First-principles data

## Zr2In (I4/mmm, #139)
r2SCAN results
remark: without LO-TO splitting
maximum zone-center phonon frequency (no LO-TO splitting): 173 cm-1

## 1T-palladium diselenide (P-3m1, #164), [0001]–[1-100] shear strain: +2.25%
LDA results
remark: without LO-TO splitting
maximum zone-center phonon frequency (no LO-TO splitting): 233 cm-1
observed: unstrained PdSe2 (orthorhombic puckered pentagonal layered, Pbca): highest zone-centre phonon 271.5 cm⁻¹ (300 K, Raman)

## Cs2Cd2F4BrCl (I4mm, #107)
PBEsol results
remark: without LO-TO splitting
maximum zone-center phonon frequency (no LO-TO splitting): 402 cm-1

## TaVNbRu (P4mm, #99), same cell size and shape as TaVMoRu
MACE-MPA-0 (machine-learned potential) results
remark: without LO-TO splitting
maximum zone-center phonon frequency (no LO-TO splitting): 286 cm-1

## GdVO4 (P4/nbm), -1% uniaxial strain along [110]
MACE-MPA-0+D3(BJ) (machine-learned potential) results
remark: without LO-TO splitting
maximum zone-center phonon frequency (no LO-TO splitting): 785 cm-1
observed: unstrained GdVO4 (I41/a): highest zone-centre phonon 830 cm⁻¹ (Raman)

## zinc-blende CdS (F-43m), +1% biaxial strain in the (110) plane
PBEsol results
remark: without LO-TO splitting
maximum zone-center phonon frequency (no LO-TO splitting): 232 cm-1
observed: CdS (F-43m): highest zone-centre phonon 246 cm⁻¹ (film, 4.1 nm, 100 K, in situ resonant Raman)

## TaPt2 (I4/mmm, #139)
HISS+SOC results
remark: without LO-TO splitting
maximum zone-center phonon frequency (no LO-TO splitting): 188 cm-1

## PtAu2Zn3 (P4/mmm, #123), same cell size and shape as NiAu2Zn3
SevenNet-0 (machine-learned potential) results
remark: without LO-TO splitting
maximum zone-center phonon frequency (no LO-TO splitting): 198 cm-1

## Ga5P4As (Imm2, #44)
PBEsol results
remark: without LO-TO splitting
maximum zone-center phonon frequency (no LO-TO splitting): 379 cm-1

## Li3MoO3F3 (R3), -1% biaxial strain in the (0001) plane
r2SCAN results
remark: without LO-TO splitting
maximum zone-center phonon frequency (no LO-TO splitting): 943 cm-1

## LiSr2AgO4 (P4/mmm, #123)
PBEsol results
remark: without LO-TO splitting
maximum zone-center phonon frequency (no LO-TO splitting): 583 cm-1

## Cd2SnGeN4 (I-4, #82), same cell size and shape as Zn2SnGeN4
B3LYP results
remark: without LO-TO splitting
maximum zone-center phonon frequency (no LO-TO splitting): 854 cm-1